First-principles data

Cs2KRuOF5 [I4mm] / HSE06 / calculated direct band gap: 3.33 eV
CsUTe₂Cl [#11] / HSE06 / calculated direct band gap: 1.72 eV
MnFeS₃ [#11] / r²SCAN / calculated direct band gap: 0.14 eV
C₂₂H₄₀N₂O₄ [#2] / HSE06 / calculated direct band gap: 4.79 eV / calculated SOC-corrected band gap: 4.78 eV
Y₂MnSe₄ [#227] / HSE06 / calculated direct band gap: 2.02 eV
MgCr₂F₁₂ [#2] / r2SCAN+U+rVV10 / calculated direct band gap: 0.74 eV
half-Heusler TmNiSb / HSE06 (remark: 4f levels left out) / calculated direct band gap: 1.52 eV / calculated SOC-corrected band gap: 0.39 eV / calculated direct gap E_g,dir with spin-orbit coupling included: 1.45 eV; vs experiment: band gap = 0.26 eV (polycrystal, 97% dense, Arrhenius fit of the intrinsic resistivity above 750 K)
La₂HfN₂Se₂ [#139] / HSE06 / calculated direct band gap: 1.75 eV / calculated SOC-corrected band gap: 1.59 eV / calculated direct gap E_g,dir with spin-orbit coupling included: 1.59 eV
SrAs₂O₆ [#162] / HSE06 / calculated direct band gap: 5.87 eV / calculated SOC-corrected band gap: 5.60 eV
Cs₃La₂SmS₆ [#12] / HSE06 (remark: 4f levels left out) / calculated direct band gap: 3.38 eV
CaFeF₅ [#14] / r2SCAN+U / calculated direct band gap: 3.76 eV
GdDyS₂Br₂ [#25] / HSE06 (remark: 4f levels left out) / calculated direct band gap: 3.77 eV